Calculated properties

NbMo3S8 [Imm2], +2.4% biaxial strain in the (010) plane by PBE+D3(BJ) => V/N 18 A^3/atom
Cs₂Sc₂SO₃ [R3̄m, No. 166] by SevenNet-0 (machine-learned potential) => V/N 28 A^3/atom
La₂LuAlO₆ [R3̄, No. 148], -0.75% (0001) biaxial strain by DFT (PBE) => V/N 13 A^3/atom
Ca2N [R-3m] by vdW-DF-cx => V/N 23 A^3/atom; vs measured: volume 24.02 Å³/atom (298 K, diffraction)
alpha-trisilicon tetranitride [P31c, No. 159] by GFN1-xTB (tight binding) => V/N 11 A^3/atom; vs measured: volume 10.49 Å³/atom (diffraction)
KSbSe₂ [P2/c, No. 13], -3% (100) biaxial strain by DFT (PBE) => V/N 33 A^3/atom; vs measured: unstrained KSbSe2 (P-1): volume 30.48 Å³/atom (diffraction)
cinnabar (mercury(II) sulfide) by DFT (r2SCAN) => V/N 25 A^3/atom; vs measured: volume 23.55 Å³/atom (diffraction)
W₂MoS₉ [Cmmm, No. 65] by DFT (PBE) => V/N 28 A^3/atom
Mg₅Se₂Te₃ [R3m, No. 160] by PET-MAD-S 1.6 (machine-learned potential) => V/N 31 A^3/atom
AgPd₂Sb [R3̄m, No. 166], at a pressure of 4.5 GPa by PET-OMat-S (machine-learned potential) => V/N 17 A^3/atom
LaLuAl₂O₆ [R32, No. 155] by SevenNet-0 (machine-learned potential) => V/N 11 A^3/atom
CrTiRu₂O₈ [P2/m, No. 10] by PET-MAD-S 1.6 (machine-learned potential) => V/N 10 A^3/atom